Computed values

Compound & Symmetry & System & Theory & Remark & Result & expt. \\
\hline
TlAu2Na & Pmma, orthorhombic & - & DFT (r2SCAN) & - & electrical resistivity of a square nanowire 8 nm wide at 300 K (r2SCAN) 25.5 μΩ cm & - \\
NiBa2TeO6 & P-3m1, trigonal & - & r²SCAN+U & - & formation energy per atom -2.21 eV atom⁻¹ & - \\
RuNiSi4 & P4/mmm, tetragonal & - & DFT (r2SCAN) & - & formation energy per atom -0.35 eV atom⁻¹ & - \\
Cu5K3Se5 & C2221, orthorhombic & (132) surface plane & r²SCAN+rVV10 & - & surface energy σ 0.33 J/m2 & - \\
LiPd3H4 & Pbam & - & DFT (r2SCAN) & - & formation energy per atom -0.21 eV atom⁻¹ & - \\
chalcopyrite CuAlSe2 & I-42d & - & r²SCAN+rVV10 & - & density 4.83 g/cc; E_hull (compound itself excluded from the hull) -35 meV atom⁻¹; crystal binding energy relative to isolated atoms 4.06 eV atom⁻¹ & density 4.7 g/cm³ (chalcopyrite) \\
AlGaO3 & Cc, monoclinic & - & r²SCAN, of the electrons alone, at long wavelengths & - & birefringence magnitude 0.037; refractive index 1.639 & - \\
Li2MgSi4Se2S2 & P-3m1 & - & r²SCAN+rVV10 & - & density 2.80 g/cc; E_hull (compound itself excluded from the hull) 84 meV atom⁻¹; crystal binding energy relative to isolated atoms 4.08 eV atom⁻¹ & - \\
BeMgNF & R-3m, rhombohedral & - & rev-vdW-DF2 & - & formation energy per atom -2.06 eV atom⁻¹ & - \\
Be3PoTe2 & Cmc21, orthorhombic & - & r²SCAN+rVV10 & - & maximum directional lattice thermal conductivity at 300 K from the Boltzmann transport equation with r2SCAN 30.52 W/m-K & - \\
GeIrSe & Pbca, orthorhombic & - & r²SCAN+rVV10 & - & magnetic moment per atom 0.00 Bohr magnetons per atom & - \\
KGeNbO5 & P-1, triclinic & - & r²SCAN+rVV10 & - & calculated smallest direct gap 3.68 eV & - \\
RuTiO4 & P21/c, monoclinic & (111) surface plane & DFT (r2SCAN) & - & work function φ 6.03 eV & - \\
ScB3C3 & P-62m & - & DFT (r2SCAN) & - & bulk modulus K 172 GPa & - \\
BF15C2Se & P1, triclinic & (111) surface plane & r²SCAN+D4 & - & surface energy σ 0.08 J/m2 & - \\
In4Te2S & P21212, orthorhombic & - & r²SCAN+rVV10 & - & rigidity modulus 18 GPa; modulus of elasticity 45 GPa & - \\
Cd2PCl & I-42d, tetragonal & - & r²SCAN+rVV10 & - & rigidity modulus 8 GPa; modulus of elasticity 23 GPa & - \\
CaSeO3 & Pnma & - & hybrid DFT (HSE06) & - & calculated smallest direct gap 5.82 eV; calculated band gap including spin-orbit coupling 5.59 eV & - \\
Au4ZrSc3 & Im-3m, cubic & - & r²SCAN, with independent particles & - & Im(ñ) of the film at 248 nm 1.58; film n at 248 nm 2.67 & - \\
GaMg2Li & Fm-3m, cubic & - & DFT (r2SCAN) & - & formation energy per atom -0.20 eV atom⁻¹ & - \\
AlBeAsTe & P63mc, hexagonal & - & DFT (r2SCAN) & - & density 4.33 g/cc; E_hull (compound itself excluded from the hull) 25 meV atom⁻¹ & - \\
Al4Ru8Ge3Si6 & C2/c, monoclinic & - & DFT (r2SCAN) & - & rigidity modulus 113 GPa; modulus of elasticity 284 GPa & - \\
Pb4In4Ca & I4/mmm, tetragonal & (100) surface plane & DFT (r2SCAN) & - & surface energy σ 0.31 J/m2 & - \\
NbTi4N5 & I4/m, tetragonal & - & DFT (r2SCAN) & - & α²F-weighted log-average phonon energy from r2SCAN 28.1 meV; λ_L (clean limit, r2SCAN) 41 nm; intrinsic coherence length ξ_0 from r²SCAN 35 nm; relative spread of the superconducting gap Δ_k across the Fermi surface in r2SCAN 75 %; r2SCAN product λ⟨ω²⟩ of EPC constant and mean square phonon frequency 1100 meV² & - \\
NiK2F6 & R-3m, rhombohedral & - & DFT (r2SCAN) & - & volume 13.8 A^3/atom & - \\
GaLuRbCsO4 & I-4, tetragonal & (123) surface plane & DFT (r2SCAN) & perhaps lowered by a distortion & surface energy σ 0.82 J/m2 & - \\
PbCsF3 & Ima2, orthorhombic & (051) surface plane & r²SCAN+rVV10 & - & surface energy σ 0.23 J/m2 & - \\
MoSeS & P63mc, hexagonal & - & HSE06+D3 & - & calculated smallest direct gap 2.15 eV; calculated band gap including spin-orbit coupling 1.09 eV; density 6.49 g/cc; E_hull (compound itself excluded from the hull) 5 meV atom⁻¹ & MoSeS (P3m1): band gap 1.96 eV (film, 1 layer, 13 K, scanning tunnelling spectroscopy) \\
Se2S & P21/c, monoclinic & temperature: 900, bands: hse06, carriers: electrons, doping: 19 & strained cells' stresses (r²SCAN) & - & AMSET input longitudinal modulus 20 GPa & - \\
Hf2TiTc & Fm-3m & - & DFT (PBEsol) & - & calculated electronic band gap 0.00 eV & - \\
NbHf6N8 & Fm-3m, cubic & - & DFT (r2SCAN) & - & magnetic moment per atom 0.00 Bohr magnetons per atom & - \\
PdNa2TeSe & Imm2, orthorhombic & - & HSE06 with spin-orbit coupling & - & HSE06 band gap including spin-orbit coupling 0.42 eV; VBM spin splitting (HSE06) 154 meV; CB-edge spin splitting Δ_c from HSE06 63 meV; valence-band-edge valley splitting calculated with HSE06 0.000 meV; direct–fundamental bandgap difference ΔE_g in HSE06 with SOC 1.11 eV & - \\